[r²SCAN] monoclinic cesium niobate (P21/c): average on-site force constant of Cs = 38 N/m, average on-site force constant of Nb = 557 N/m, average on-site force constant of O = 211 N/m
[r²SCAN and r²SCAN+rVV10] orthorhombic Zr2Se3S (Pmn21): electronic dielectric constant = 9.65, ε_ionic = 25.6, refractive index (RI) = 3.11, linear birefringence = 1.097, sub-bandgap reflectance = 0.263, electronic polarizability α_e = 27.0 Å³ per formula unit
[r²SCAN] alpha-bismuth triborate: Bi-projected ⟨ω_ph⟩ = 110 1/cm, B-projected ⟨ω_ph⟩ = 887 1/cm, O-projected ⟨ω_ph⟩ = 544 1/cm
[r²SCAN] orthorhombic Ca3Ga2P4 (Pnnm): √⟨u_a²⟩ of P at 298 K = 0.099 Å, root mean square displacement (RMSD) of P along the crystallographic b axis at 298 K = 0.082 Å, rms vibrational amplitude of phosphorus in the c direction at 298 K = 0.080 Å
[r²SCAN+U] BiCoIrO6 (P42nm): magnetic moment = 0.00 Bohr magnetons per atom
[r²SCAN] monoclinic Sc4OsCl4 (C2/c) (remark: without LO-TO splitting): top zone-centre optical mode = 328 1/cm
[r²SCAN+SOC] wolframite-type scandium tantalate, valence-band holes: thermopower at 300 K for a doping level of 1e+18 cm⁻³ = 743 μV/K, thermopower at 300 K for a doping level of 1e+19 cm⁻³ = 545 μV/K, thermopower at 300 K for a doping level of 1e+20 cm⁻³ = 349 μV/K, thermopower at 300 K for a doping level of 1e+21 cm⁻³ = 171 μV/K
[r²SCAN and PBEsol+U] Ag2CrS2F (P-3m1): wavenumber ν̃ of the most intense IR line = 288 1/cm, IR intensity of the most intense mode = 1177 km/mol, summed IR intensity ΣI_IR = 1832 km/mol, highest longitudinal-optic (LO) polar mode frequency = 342 1/cm
[r²SCAN] shandite-type Pd3Tl2S2: resistivity at 300 K with current parallel to a = 65 μΩ·cm, c-axis resistivity at 300 K = 70 μΩ·cm
[HSE06+SOC] monoclinic Ba2YCu5S6 (C2/m), electron carriers: thermopower at 900 K for a doping level of 1e+18 cm⁻³ = -614 μV/K, thermopower at 900 K for a doping level of 1e+19 cm⁻³ = -416 μV/K, thermopower at 900 K for a doping level of 1e+20 cm⁻³ = -220 μV/K, thermopower at 900 K for a doping level of 1e+21 cm⁻³ = -79 μV/K
[r²SCAN+SOC] tetragonal beryllium selenide (P42/mnm), valence-band holes: peak τ-scaled power factor σS²/τ at 300 K under the constraint abs(S) ≥ 100 μV K⁻¹ = 6.2 ×10¹⁰ W/(m K² s), peak τ-scaled power factor σS²/τ at 600 K under the constraint abs(S) ≥ 100 μV K⁻¹ = 21 ×10¹⁰ W/(m K² s)
[r²SCAN] monoclinic zinc oxysulfate (P21/m): mean atomic volume = 12.3 Å³/atom [experiment: volume 12.29 Å³/atom (diffraction)]
[r²SCAN+rVV10] rhombohedral Cs3Lu2Cl9 (R-3c), temperature: 300 K: a-axis lattice thermal conductivity = 0.46 W/(m K), phonon thermal conductivity along b = 0.46 W/(m K), lattice thermal conductivity κ_l in the c direction = 0.45 W/(m K)
[r²SCAN] monoclinic CoTi2Se4 (C2/m): magnetic moment = 0.00 Bohr magnetons per atom
[r²SCAN+U] Na2Mn(SO4)2·2H2O (P21/c): average on-site force constant of Na = 42 N/m, average on-site force constant of Mn = 142 N/m, average on-site force constant of H = 251 N/m, average on-site force constant of S = 1230 N/m, average on-site force constant of O = 393 N/m
[r²SCAN] rhombohedral germanium(IV) sulfate (R3): static k value = 6.9
[r²SCAN] LaOSe (Cmce): Fröhlich α (electrons) = 1.83, electron polaron binding energy = 74 meV, electron-polaron mass m_pol = 0.97 m0, valence-band Fröhlich constant = 1.68, E_b (hole polaron) = 67 meV, hole effective mass including the polaron correction = 0.95 m0
[r²SCAN+rVV10] orthorhombic SrIn2Se4 (Cccm), temperature: 300 K: frequency below which phonons contribute 50% of κ_L = 33 1/cm, frequency below which phonons contribute 90% of κ_L = 90 1/cm
[r²SCAN] monoclinic CBTS (C2) (remark: signs depend on the cell's orientation): piezoelectric polarisation per unit strain, e34 = 0.05 C m⁻², piezoelectric polarisation per unit strain, e36 = 0.12 C m⁻²
[r²SCAN] MgInAlO4 (P4122), at 600 K: a-axis lattice thermal conductivity = 8.4 W/(m K), phonon thermal conductivity along b = 8.4 W/(m K), lattice thermal conductivity κ_l in the c direction = 9.1 W/(m K)
[PBEsol+SOC] rhombohedral Y5SbP4 (R-3m): ħω_max = 39 meV
[r²SCAN] beta-tellurium trioxide, temperature: 600 K: a-axis lattice thermal conductivity = 22 W/(m K), phonon thermal conductivity along b = 22 W/(m K), lattice thermal conductivity κ_l in the c direction = 34 W/(m K)
[HSE06+SOC] orthorhombic Li2VO2(PO4) (Pna21), electron carriers (remark: The electrons are so heavy that they may hop rather than move in bands, which the calculation assumes): highest power factor normalised by the relaxation time at 300 K = 6.1 ×10¹⁰ W/(m K² s), highest power factor normalised by the relaxation time at 600 K = 6.1 ×10¹⁰ W/(m K² s), highest power factor normalised by the relaxation time at 900 K = 5.5 ×10¹⁰ W/(m K² s)
[r²SCAN+rVV10] orthorhombic Ga5As3Se3 (Pmm2), temperature: 300 K: median group velocity of heat-carrying phonons along the direction of lowest thermal conductivity = 1.4 km/s, median lifetime of heat-carrying phonons along the direction of lowest thermal conductivity = 54 ps
[r²SCAN+SOC] Bi4Te5S (Cm) (remark: The undoped crystal's own electrons and holes change the coefficient by 10 μV/K or more up to 10¹⁹ per cm³ at 300 K, up to 10²⁰ at 600 K and up to 10²⁰ at 900 K, and the second set's often at heavier doping and lower temperature too. Those values, of which some even have their sign reversed, hang on the gap, and on giving electrons and holes the same relaxation time. r2SCAN usually makes a gap too narrow. HSE06 gives these bands a gap of 0.04 eV): smallest eigenvalue of the σ/τ tensor at zero doping and 300 K = 0.23 ×10¹⁸ per Ω m s, smallest eigenvalue of the σ/τ tensor at zero doping and 600 K = 0.80 ×10¹⁸ per Ω m s, smallest eigenvalue of the σ/τ tensor at zero doping and 900 K = 1.8 ×10¹⁸ per Ω m s
[r²SCAN] orthorhombic indium oxide (Pnma): mean atomic volume = 11.9 Å³/atom [experiment: In2O3 (R-3c): volume 12.61 Å³/atom (diffraction)]
[r²SCAN+U] layered LiCoO2 (R-3m): highest longitudinal-optic (LO) polar mode frequency = 712 1/cm
[PBEsol+U] monoclinic NaY2OsO6 (P21/c): electronic dielectric constant = 5.12, ε_ionic = 15.3, refractive index (RI) = 2.26, linear birefringence = 0.088, sub-bandgap reflectance = 0.150, electronic polarizability α_e = 16.8 Å³ per formula unit
[r²SCAN+U] monoclinic Ag2Ni3F8 (C2/m), temperature: 300 K: frequency below which phonons contribute 50% of κ_L in 100 nm grains = 46 1/cm, frequency below which phonons contribute 90% of κ_L in 100 nm grains = 205 1/cm
[r²SCAN] BaSi2O2N2 (Cmc21) (remark: signs depend on the cell's orientation): d31 (SHG) = 1.52 pm/V, d33 (SHG) = -0.62 pm/V, d32 (SHG) = 0.58 pm/V
[r²SCAN] tetragonal Sc4SiS3 (I4/mmm): mean atomic volume = 18.4 Å³/atom
[r²SCAN+U] monoclinic NaGe2VO6 (C2/c), temperature: 300 K: a-axis lattice thermal conductivity = 4.0 W/(m K), phonon thermal conductivity along b = 4.1 W/(m K), lattice thermal conductivity κ_l in the c direction = 5.7 W/(m K)